DFT results

According to r2SCAN, Zr4HfAlN6 (C2/m, No. 12) (ε_biax = +0.5% in the (001) plane) has a mean atomic volume of 12.9 Å³ per atom.
At the PBEsol level, Hf2ZrTiN4 (C2/m) (-2% uniaxial strain along [100]) shows a mean atomic volume of 11.0 Å³ per atom.
According to PBEsol, Sr4Zr3O10 (I4/mmm, No. 139) (+2% uniaxial strain parallel to [100]) has a mean atomic volume of 14.8 Å³ per atom.
Measurements on Ca2CuO3 (Immm) at ambient pressure find a volume of 12.56 Å³/atom (diffraction). According to WC, Ca2CuO3 (Immm) (at 10 GPa) has a mean atomic volume of 11.5 Å³ per atom.
At the LDA level, CoPd (Pmma, No. 51) (ε_biax = +3% in the (001) plane) shows a mean atomic volume of 12.7 Å³ per atom.
According to HSE06, ZrTiPd2Si2 (R3m) (+0.8% biaxial strain in the (11-20) plane) has a mean atomic volume of 17.6 Å³ per atom.
According to SG4, CdHg3Zn3Te7 (R3m) (-1.2% biaxial strain in the (0001) plane) has a mean atomic volume of 31.1 Å³ per atom.
At the r2SCAN level, Fr3KBr4 (Cmmm) (-1.5% uniaxial strain along [010]) shows a mean atomic volume of 47.5 Å³ per atom.